## tetragonal Cu2SrO2 (I41/amd)
GLLB-SC results
calculated smallest direct gap: 3.324 eV
expt.: band gap 3.34 eV (polycrystal, spectroscopic ellipsometry)

## rhombohedral Pt2CsSe3 (R-3m), on the lattice of CsPt2S3
PBEsol results
calculated smallest direct gap: 0.846 eV

## tetragonal ordered Sc0.75Ga0.25N (P4/mmm)
PBE0 results
calculated smallest direct gap: 1.963 eV

## In2GaAlN4 (R3m)
mBJ results
calculated smallest direct gap: 1.293 eV

## HfZr3O8 (P-4m2), -3% uniaxial strain along [110]
GW (G0W0 from PBE) results
calculated smallest direct gap: 5.656 eV

## orthorhombic Sn3HfO8 (C222), -2.25% biaxial strain in the (001) plane, other dimensions held
mBJ results
calculated smallest direct gap: 4.869 eV

## ordered In0.5Ga0.5Se, 2D sheet, -0.8% uniaxial strain in its plane, at right angles to a shortest lattice vector
HSE06+D3(BJ) results
calculated smallest direct gap: 2.374 eV

## ZrNBr (Pmmn), +0.8% biaxial strain in the (001) plane
PBE+D3(BJ) results
calculated smallest direct gap: 1.733 eV